Calculated properties

ordered Ga$_{0.5}$Al$_{0.5}$P in P3m1 / r2SCAN / volume 20 Å³/atom
ordered TiSi$_{0.75}$Ge$_{0.25}$ in Fmmm, substitutional Ga on the Ge site ($\mathrm{Ga_{Ge}}$), site fraction 1/4 / r2SCAN+rVV10 (remark: doubtful: it includes the strain energy of another functional's geometry) / substitution energy -0.1 eV
ordered Ge$_{0.3}$Si$_{0.7}$ in Imm2 / PBEsol / formation energy 0.0 eV/atom
nickel platinum arsenide (NiPtAs$_4$) in P2$_1$/c / PBE / density of states within about 0.4 eV of the Fermi level 0.195 states/eV per atom
orthorhombic SrRuO$_3$ / PBE / density of states within about 0.4 eV of the Fermi level 0.875 states/eV per atom
ordered Hf$_{0.5}$Ti$_{0.5}$O$_2$, (100) slab, ~8 Å thick, outermost O replaced by Se / PBEsol / electron affinity 4.4 eV
CsRbSnBr6 in F-43m / LDA / formation energy -1.6 eV/atom
TaWS3Te in P3m1, neutral W vacancy, 24-atom cell, from the pure elements / r2SCAN+D3(BJ) / formation energy 3.2 eV
Al$_3$NP$_2$ in P3m1, neutral Al vacancy ($\mathrm{V_{Al}}$) (next to 3 N and 1 P), 24-atom simulation cell / MS2 (remark: doubtful: the moment doesn't fit the electron count, so bands are partly filled on this k-mesh) / net spin moment of the cell 1.887 μB / largest spin moment on one atom 0.203 μB
rutile-type ZrO$_2$ (001), 4.8 Å thick film / PBE / electron affinity 1.9 eV; vs expt.: ZrO2 (phase not stated): electron affinity 2.5 eV
K2S in Fm-3m, (111) surface, 8.5 Å film / PBE / ionization energy 3.1 eV
yttrium aluminum gallium oxide (Y$_2$AlGaO$_6$) in R$\bar{3}$ / SevenNet-0 (machine-learned potential) / highest zone-centre vibration of the computed cell 695.8 cm⁻¹
Na2ZnGeO4 in C2/m / MACE-MPA-0+D3(BJ) (machine-learned potential) / volume 11 Å³/atom; vs expt.: Na2ZnGeO4 (Pc): volume 13.26 Å³/atom (diffraction)
AgCu2Al3O6 in C2/m, (100) surface, 12.9 Å film / PBEsol / mean distance to the nearest neighbour 1.845 Å / distance between the film's outermost nuclei 12.40 Å / shortest distance between two atoms 1.690 Å
MoW2O9 in Cmmm / PBE / volume 15 Å³/atom
AgCu$_2$Sn intermetallic in Cmcm / LDA (remark: doubtful) / density of states within about 0.2 eV of the Fermi level 0.274 states/eV per atom
titanium niobium silicide (TiNbSi$_4$) in F222, (110) surface, 4.1 Å thick film / PBEsol / work function 4.2 eV
Ti2SiGe in P-6m2, (010) surface, 5.2 Å film / optB88-vdW / density of states within about 0.2 eV of the Fermi level 0.892 states/eV per atom
InGaAlBSb$_4$ in Cm / PBE / shortest distance between two atoms 2.354 Å
Li2ZrRh4Bi in R-3m / LAK / formation energy -0.5 eV/atom
NaTl-type LiZn in Fd-3m / LDA (remark: doubtful: it includes the strain energy of another functional's geometry) / formation energy -0.2 eV/atom
β-GaAlO$_3$ (100), 11.8 Å thick film / PET-OMat-S+D3(BJ) (machine-learned potential) / surface energy 0.7 J/m2
AuAg$_3$ intermetallic in P6$_3$/mmc, (0001) surface, 9.4 Å thick film / RPBE (remark: doubtful) / density of states within about 0.2 eV of the Fermi level 0.210 states/eV per atom
ordered Cd$_{0.25}$Zn$_{0.75}$O in R3m, substitutional N on the O site ($\mathrm{N_{O}}$) (site 4 of 4), 25% N substitution / PBE+D3 / calculated gap between filled and empty levels 0.000 eV